Calculated properties

PBE0@PBE run on WMoSe4 (space group Pmmn), sheet, 1 layer finished: ionization energy = 5.72 eV
r²SCAN run on ordered Ba0.5Sr0.5Zr0.5Ti0.5O3 (space group F-43m, No. 216) finished: average electron effective mass = 0.65 mₑ
PW91 run on FeB-type titanium monosilicide, (100) slab, film 9.7 angstroms in thickness finished: electronic density of states near the Fermi level (within about 0.2 eV) = 0.538 states/eV per atom
LDA run on TiVO4 (space group Cmmm, No. 65), neutral boron interstitial, 24-atom cell, chemical potentials of the pure elements finished: formation enthalpy = -1.68 eV
HSE06 run on alpha-NaFeO2-type potassium bismuth sulfide finished: calculated E_gap = 2.13 eV; vs observed: band gap 1.55 eV (powder, diffuse reflectance)
LDA run on Sc2InAlGaN5 (space group Imm2) finished: ΔH_f = -1.46 eV per atom
PBEsol run on ordered In0.25Ga0.25Al0.5N (space group Pm, No. 6), neutral vacancy on the nitrogen sublattice (site 3 of 4), supercell of 32 atoms (remark: doubtful: the moment doesn't fit the electron count, so bands are partly filled on this k-mesh) finished: total spin magnetic moment of the cell = 0.818 μ_B, largest single-site spin moment (m_max) = 0.136 μ_B
PBE run on ordered Mg0.5Cd0.5S (space group P4/mmm, No. 123), (110) slab, film 10.6 angstroms in thickness finished: electron affinity χ = 4.38 eV
EAM (force field) run on FeCoPt (space group Imm2, No. 44) finished: B_0 = 194 GPa
PBE run on HfWO4 (space group P2_1/c, No. 14) finished: electronic density of states near the Fermi level (within about 0.4 eV) = 0.537 states/eV per atom
PBE run on α-cristobalite-like CO2 (space group P41212), (100) surface, 6.0 Å film finished: surface energy = -0.90 J/m2
LDA run on Ag2GeS3 (space group Cmc2_1, No. 36), (100) slab, film 11.7 angstroms in thickness finished: electron affinity χ = 4.78 eV
PBEsol run on Y2TaNbO7N (space group P1, No. 1), pair in the middle configuration finished: calculated maximum bandgap in the neighbourhood of the Fermi energy = 2.140 eV, calculated energy gap between occupied and unoccupied states = 0.430 eV
MACE-MPA-0+D3(BJ) (machine-learned potential) run on ordered In0.25Ga0.75Se0.5S0.5 (space group P3m1, No. 156) finished: B_0 = 36 GPa
PBEsol run on Ni2AuIn2 (space group P3m1) finished: softest optical mode frequency at q = 0 (negative if unstable) = 87.41 cm-1
PBEsol run on SnGe (space group F-43m) finished: electronic density of states near the Fermi level (within about 0.4 eV) = 0.067 states/eV per atom, Hill-averaged shear modulus G_H = 30.96 GPa, Hill Young's modulus E_H = 77.60 GPa, second-order elastic constant C11 = 81.96 GPa, second-order elastic constant C12 = 37.61 GPa, second-order elastic constant C44 = 38.72 GPa
PBEsol run on Ti2InC MAX phase finished: unit cell dimension a = 3.108 Å, cell parameter along the c axis = 14.03 Å; vs observed: a = 3.13, c = 14.06 Å (MAX phase)
PBE run on ordered GaP0.75As0.125Sb0.125 (space group Cm, No. 8) finished: ΔH_f = -0.35 eV per atom
PBEsol run on NbWAlC (space group P6_3mc, No. 186), neutral vacancy on the tungsten sublattice, 32-atom cell, chemical potentials of the pure elements finished: formation enthalpy = 1.73 eV
PBE run on BaAl4 (space group I4/mmm, No. 139), (100) slab, film 9.1 angstroms in thickness finished: electronic density of states near the Fermi level (within about 0.2 eV) = 0.490 states/eV per atom
PBE run on orthorhombic tridymite (silica) (space group C222_1, No. 20), (110) slab, film 4.4 angstroms in thickness finished: ionization energy = 8.33 eV; vs observed: SiO2 (amorphous): ionisation energy 9.4 eV
r²SCAN run on TiZrCN (space group P4mm), Cl substituting for C (next to 5 Ti and 1 Zr), 1 in 8 finished: unit cell dimension a = 3.214 Å, cell parameter along the c axis = 9.028 Å, mean dopant-site bond length (CN = 6) = 2.477 Å, relative change in volume per atom = 2.752 %
PBEsol run on Ga2AsSb (space group P3m1), Ge substituting for Sb, 1 in 9 finished: energy of substitution = 0.38 eV
PBE+D3 run on Ge2CO2 (space group I-4m2, No. 119), neutral vacancy on the germanium sublattice, 25-atom cell, chemical potentials of the pure elements (remark: doubtful: it includes the strain energy of another functional's geometry) finished: formation enthalpy = 7.93 eV